When 119Sn Mössbauer spectroscopy of LaInSn2 (P4/mmm) is calculated with r2SCAN meta-GGA, the Sn isomer shift relative to CaSnO3 or SnO2 is 2.43 mm/s, the QS(Sn) is -1.51 mm/s, the zz component of the Sn electric-field-gradient tensor in its principal axis system is 17.7 ×10²¹ V/m² and the tin electric field gradient (EFG) asymmetry parameter is 0.46.
We ran r2SCAN meta-GGA on CaScAl (P63/mmc) and found that its aluminum electric field gradient (EFG) asymmetry parameter is 0.00, its Al quadrupolar coupling constant CQ (absolute value) is 5.41 MHz and its maximum aluminum nuclear quadrupole resonance (NQR) frequency is 1.62 MHz.
When EuPtAl2Ge (I4mm) is calculated with r2SCAN meta-GGA, the absolute local spin moment on Eu including SOC is 6.70 μB.
When Hf3Pd2Zn (P4mm) is calculated with r2SCAN meta-GGA, the real dielectric function ε1(633 nm) is 0.53 and the imaginary part of the dielectric function at 633 nm is 18.
We ran r2SCAN meta-GGA on orthorhombic PbHfO3 (Pbam) and found that its atomic volume is 14.1 Å3/atom. In the lab, it shows a volume of 14.10 Å³/atom (100 K, diffraction).
When Ca3PbBr6Cl2 (C2/m) is calculated with r2SCAN+rVV10, the distance between the nearest calcium and chlorine atoms is 2.79 Å, the distance between the nearest calcium and bromine atoms is 2.86 Å and the distance between the nearest lead and bromine atoms is 2.99 Å.
When La2GdMg3Rh2Pt (Amm2) is calculated with r2SCAN meta-GGA, the ħω_p is 2.91 eV, the Fermi velocity vF (rms) is 3.61 ×10⁵ m/s, the figure of merit ρ0λ is 22.7 ×10⁻¹⁶ Ω m², the minimum plasma frequency is 2.53 eV, the maximum Drude plasma frequency is 3.40 eV and the ρλ product along the best axis is 16.6 ×10⁻¹⁶ Ω m².
When ZrCoAl (Pnma) is calculated with r2SCAN meta-GGA, the bulk modulus B0 is 148 GPa.